Computed values

Au in Fm-3m, neutral H at an interstitial site, calculated in a cell of 27 atoms by PBE+D3(BJ) (remark: doubtful) => electronic DOS in a window of about ±0.4 eV centered on the Fermi energy 0.278 states/eV per atom
Co2Cu in P2/m, (001) surface, 6.1 Å film by r²SCAN+rVV10 => total magnetic moment per atom 1.21 Bohr magnetons per atom
GeBiSbTe4 in R3m by rev-vdW-DF2 => volume 31.8 Å³ per atom
WMo2S6 in Cm, Bi substituting for Mo (site 2 of 2), 1 in 6 by DFT (LDA) (remark: doubtful: it includes the strain energy of another functional's geometry) => substitutional energy 6.39 eV
ordered CsAl0.5Ga0.5S2 in C2 by rev-vdW-DF2 => electron effective mass m* 0.35 m_e
L12 Fe3Pd by revPBE => total magnetic moment per atom 2.14 Bohr magnetons per atom
GaBP2 in P-4m2 by DFT-PBEsol => volume 15.5 Å³ per atom
(001) FeSi-type CrSi surface, d_slab = 4.5 Å by DFT-PBEsol (remark: doubtful) => mean NN distance 2.239 angstrom, film thickness (nucleus to nucleus) 2.733 angstrom, shortest interatomic distance 2.146 angstrom
Si5C3Ge2 in C2 by DFT (LDA) (remark: doubtful) => electron effective mass m* 0.25 m_e
Pb2CdS2Se in P3m1, neutral Se-on-S antisite defect (next to 3 Cd and 3 Pb), 24 atoms per supercell, pure elements as reference by PET-MAD-S 1.6 (machine-learned potential) => E_form 0.09 eV
SnSi3CGe3 in Cm by SevenNet-0 (machine-learned potential) => formation energy per atom 0.20 eV atom⁻¹
FeCo2Ni in P4/mmm, (110) surface, 3.5 Å film by SevenNet-l3i5 (machine-learned potential) => surface energy per unit area 1.63 J m⁻²
SiGe5N8 in Pm, neutral Ge vacancy (site 4 of 5), 28-atom cell by DFT (LDA) => total spin moment ms of the cell 4 μB, highest spin moment of any atom 1.041 μB
Nb2SeS3Br4 in Cm, sheet, 1 layer by PBE+D3(BJ) => formation energy per atom -0.93 eV atom⁻¹
MoAlB MAB phase by WC (remark: doubtful: it includes the strain energy of another functional's geometry) => formation energy per atom -0.47 eV atom⁻¹; vs expt.: formation enthalpy = -132 kJ/mol (layered orthorhombic MoAlB, ceramic, 298 K, thermal analysis and calorimetry with literature data for MoB and Al)
K4ZnP2 (potassium zinc phosphide) in R-3m, neutral P vacancy, calculated in a cell of 28 atoms by DFT-PBE (remark: doubtful: the moment doesn't fit the electron count, so bands are partly filled on this k-mesh) => total spin moment ms of the cell 0.750 μB, highest spin moment of any atom 0.018 μB
(100) In3NPAs surface in Imm2, d_slab = 6.0 Å by DFT-PBE (remark: doubtful: it includes the strain energy of another functional's geometry) => surface energy per unit area 0.64 J m⁻²
TiRe in Cmmm, (010) surface, 18.2 Å film by DFT-PBE => electronic DOS in a window of about ±0.2 eV centered on the Fermi energy 1.150 states/eV per atom
Cs2HgGeCl6 in Amm2, neutral Cl vacancy (next to 1 Ge and 1 Hg), 30-atom cell, from the pure elements by DFT-PBE (remark: doubtful: it includes the strain energy of another functional's geometry) => E_form 1.47 eV
Ti5CN4 in R-3m by DFT-PBEsol => electronic DOS in a window of about ±0.4 eV centered on the Fermi energy 0.374 states/eV per atom
Cs2PbCdBrCl5 in Pmmm by SevenNet-0 (machine-learned potential) => G_VRH 8.67 GPa, VRH Young's modulus 23.24 GPa, maximum zone-centre phonon frequency ω_max of the modelled cell 224.0 cm^-1, VRH Poisson's ratio 0.340, polycrystalline P-wave velocity 2.990 km/s, transverse elastic wave velocity in the polycrystal 1.471 km/s
orthorhombic MoGe2, W dopant on a Mo site, 25% W-doped by DFT-PBE => electronic DOS in a window of about ±0.4 eV centered on the Fermi energy 0.152 states/eV per atom
(11-20) rhombohedral GeTe surface, d_slab = 6.2 Å by RPBE (remark: doubtful: it includes the strain energy of another functional's geometry) => surface energy per unit area 0.25 J m⁻²
CoCuSi2 in Pmc21, (010) surface, 11.5 Å film by DFT-PBE => mean NN distance 2.316 angstrom, film thickness (nucleus to nucleus) 10.26 angstrom, shortest interatomic distance 2.258 angstrom
BiSbSe3, nanosheet by SCAN => ionisation energy 5.93 eV
Nb3Au in Pm-3n by DFT (LDA) => volume 17.2 Å³ per atom; vs expt.: volume = 17.66 Å³/atom (diffraction)
Sn3Ge4C3 in Cm by DFT-PBE => formation energy per atom 0.61 eV atom⁻¹
Ga2InP3 (gallium indium phosphide) in P3m1, Ge dopant on a Ga site (site 1 of 2), substituted fraction x = 1/8 by DFT-r2SCAN (remark: doubtful: the moment doesn't fit the electron count, so bands are partly filled on this k-mesh) => total spin moment ms of the cell 0.665 μB, highest spin moment of any atom 0.118 μB
(110) half-Heusler NbFeSb surface, d_slab = 8.4 Å by PBEsol+U (remark: doubtful: it includes the strain energy of another functional's geometry) => surface energy per unit area 2.17 J m⁻²
(010) In2AlP2As surface in Cm, d_slab = 4.1 Å by DFT-r2SCAN => surface energy per unit area 0.61 J m⁻²
SnSi11 (tin silicide) in Cm, Ga dopant on a Si site (site 1 of 11), 9.09% Ga-doped by DFT-r2SCAN => lattice parameter a 20.53 angstrom, b 3.852 angstrom, c-axis length 6.860 angstrom, average nearest-neighbor distance at the 4-coordinate dopant site 2.430 angstrom, relative change in volume per atom 1.062 %
TaNbO5 in P1, Sn substituting for Nb, 1 in 4 by DFT-PBE (remark: doubtful) => total spin moment ms of the cell 0.457 μB, highest spin moment of any atom 0.045 μB